First-principles data

| crystal | symmetry | system | functional | remark | cell volume per atom [Å³/atom] | experiment |
|---|---|---|---|---|---|---|
| Mg2CdHgSe4 | I-4, No. 82 | - | DFT (PBEsol) | - | 27 | - |
| Nb2Al | P63/mmc, No. 194 | - | MS0 | - | 17 | - |
| MgZnSe2 | P3m1, No. 156 | - | PET-MAD-S 1.6 (machine-learned potential) | - | 25 | - |
| InBr2I | C2/m, No. 12 | - | r²SCAN+rVV10 | - | 35 | - |
| Ag3Sb | Pmmn, No. 59 | +2.25% biaxial strain in the (010) plane | vdW-DF-cx | - | 20 | unstrained Ag3Sb (Pmmn): volume 19.03 Å³/atom (diffraction) |
| Mg5SSeTe3 | R3m, No. 160 | -1.6% uniaxial strain along [0001] | DFT (PBEsol) | - | 29 | - |
| Rb4TeSeS4 | Cm, No. 8 | - | DFT (PBEsol) | - | 30 | - |
| Ti2CSi | Pmn21, No. 31 | - | PET-OMat-S (machine-learned potential) | - | 12 | - |
| SbSeCl | C2/m, No. 12 | +3% biaxial strain in the (100) plane | r²SCAN+D3(BJ) | - | 29 | - |
| SrBiS2Cl | C2/m | - | DFT (r2SCAN) | - | 29 | - |
| CrB-type YGe | Cmcm | - | DFT (PBEsol) | - | 22 | - |
| rock-salt tin monosulfide | Fm-3m, No. 225 | - | hybrid DFT (HSE06) | doubtful: the cell's symmetry or starting geometry may have kept it from a lower structure | 24 | volume 24.39 Å³/atom (diffraction) |
| YInSc2Te2 | P4mm, No. 99 | - | hybrid DFT (HSE06) | - | 26 | - |
| aluminum chloride | R-3, No. 148 | at 6 GPa | rVV10 | - | 19 | AlCl3 (C2/m) at ambient pressure: volume 22.09 Å³/atom (diffraction) |
| Tl4GeBi2S | I-42m, No. 121 | - | DFT (r2SCAN) | - | 36 | - |
| Mg3VO4 | P2/c, No. 13 | - | PET-OMat-S (machine-learned potential) | - | 10 | - |
| YAg2Ga2 | I4/mmm, No. 139 | - | rev-vdW-DF2 | - | 20 | - |
| TaAg2Cu3 | P4mm, No. 99 | - | MACE-MPA-0 (machine-learned potential) | - | 15 | - |
| Li2SnN2 | P-3m1, No. 164 | - | DFT (r2SCAN) | - | 10 | - |
| Y2In2S | R-3m, No. 166 | - | PET-MAD-S 1.6 (machine-learned potential) | - | 26 | - |
| ScRhNiCd | F-43m, No. 216 | - | r²SCAN+rVV10 | - | 15 | - |
| Ba2ZnO2I2 | C2/m, No. 12 | - | DFT (r2SCAN) | - | 28 | - |
| WTlOI2Br2 | C2/m, No. 12 | - | DFT-LDA | - | 26 | - |
| AgCuMn2O4 | P-6m2 | - | PET-OMat-S (machine-learned potential) | not the ground state | 13 | - |
| Cr3Ge | Pm-3m, No. 221 | - | SevenNet-0 (machine-learned potential) | - | 12 | - |
| RuRh2Pd | P4/mmm, No. 123 | - | DFT (r2SCAN) | - | 14 | - |
| Rh5Sn3 | Cmmm, No. 65 | - | HISS | - | 16 | - |
| zircon-type yttrium orthovanadate | - | - | DFT (PBEsol) | - | 13 | volume 13.28 Å³/atom (diffraction) |
| SnCSi | Imm2, No. 44 | +2.4% biaxial strain in the (001) plane | CHGNet 0.3.0 (machine-learned potential) | - | 18 | - |
| MoCuNi2 | I-4m2, No. 119 | - | hybrid DFT (HSE06) | - | 12 | - |
| SrAgSCl | P4/nmm, No. 129 | -1.2% uniaxial strain along [001] | DFT (r2SCAN) | - | 23 | - |
| Ti3TaZn2 | P-3m1 | - | r²SCAN+SOC | - | 16 | - |